Simulation summary

| formula | symmetry | system | experiment | theory | volume per atom [Å³ per atom] |
|---|---|---|---|---|---|
| trigonal Sc6O | P-31m | pressurized to 0.5 GPa | - | r2SCAN | 21 |
| tetragonal TiIr | - | - | volume = 15.21 Å³/atom (diffraction) | optB88-vdW | 15 |
| delafossite LaCuO2 | R-3m | uniaxially strained by +3% along [11-20] | unstrained LaCuO2 (R-3m): volume = 18.10 Å³/atom (diffraction) | SCAN0 | 18 |
| cubic ZrCu2Ga | Fm-3m | - | - | MS-PBEl | 15 |
| Bi3GaSe6 | R3m | - | - | r2SCAN+D3(BJ)+SOC | 27 |
| 4H-Ag | - | - | volume = 18.04 Å³/atom (diffraction) | r2SCAN-L | 18 |
| monoclinic CaGaAlSe2S2 | P2_1 | ε_biax = -0.8% in the (010) plane | - | SevenNet-0 (machine-learned potential) | 25 |
| hexagonal ZrCuGe | P-62m | - | - | MACE-MPA-0 (machine-learned potential) | 16 |
| monoclinic Bi4Te4I3Cl | Cm | - | - | r2SCAN+D3(BJ) | 38 |
| tetragonal Mg4HgSeTe4 | I-4 | - | - | r2SCAN | 32 |
| rhombohedral GaAl2B2N5 | R3m | ε_biax = -0.75% in the (0001) plane | - | PET-OMat-S (machine-learned potential) | 9 |
| tetragonal Ti2Cu2Si2AsP | P4mm | - | - | HISS+SOC | 14 |
| SnGe3 | Cm | - | - | PET-OMAD-S (machine-learned potential) | 26 |
| Sr4Br3Cl5 | Pm | - | - | PBEsol | 31 |
| tetragonal Mg2Ni3PdAl2 | I4mm | - | - | PBEsol | 13 |
| trigonal Au2CrO2 | P-3m1 | ε_biax = -0.5% in the (0001) plane | - | PBEsol | 13 |